Lattice constant a, by material and method

BaNiSn3 (I4mm). Calculations give 4.83 Å with r2SCAN. In the lab it is 4.82 Å (single crystal, single-crystal X-ray diffraction).

rock-salt CsCl (Fm-3m). Calculations give 6.899 Å with PBEsol, 7.004 Å with r2SCAN and 7.069 Å with PBE. In the lab it is 7.1 Å (rock-salt, high-temperature phase, above 445 C), 7.11 Å (β (B1, rock-salt), high-temperature phase, above 730 K) and 6.94 Å (β, NaCl type).

C14 Laves phase CaLi2 (P63/mmc). Calculations give 6.129 Å with PBEsol. In the lab it is 6.29 Å (powder) and 6.26 Å (MgZn2 type (C14), X-ray diffraction).

27H-SiC (P3m1). Calculations give 3.073 Å with HSE06. Experiment gives 3.079 Å (27H).

UPdIn (P-62m). Calculations give 7.163 Å with PBEsol. In the lab it is 7.421 Å (Fe2P type) and 7.414 Å (Fe2P type).

Na2LiAu3 (P63/mmc). Calculations give 5.554 Å with r2SCAN. Experiment gives 5.53 Å (ordered MgZn2 type).

LiEu4B3N6 (Im-3m). Calculations give 7.443 Å with PBE+U. In the lab it is 7.425 Å (cubic) and 7.425 Å (diffraction).

RbTlO2 (R-3m). Calculations give 3.481 Å with PBEsol. Experiment gives 3.46 Å (α-NaFeO2 type) and 3.458 Å (CsCl2I type).

U2Ni2Sn (P4/mbm). Calculations give 6.665 Å with PBEsol. Experiment gives 7.236 Å (Mo2FeB2 type, powder, X-ray diffraction), 7.267 Å (295 K, X-ray powder diffraction) and 7.263 Å (X-ray diffraction).

LaOs2Si2 (I4/mmm). Calculations give 4.234 Å with r2SCAN, 4.239 Å with PBE and 4.188 Å with PBEsol. Experiment gives 4.199 Å.

BaCrF6 (R-3m). Calculations give 7.354 Å with r2SCAN. In the lab it is 7.328 Å.

BaAg2GeS4 (I-42m). Calculations give 6.733 Å with PBEsol and 6.825 Å with r2SCAN. In the lab it is 6.82 Å (single crystal, single-crystal X-ray diffraction), 6.834 Å (tetragonal) and 6.828 Å (tetragonal).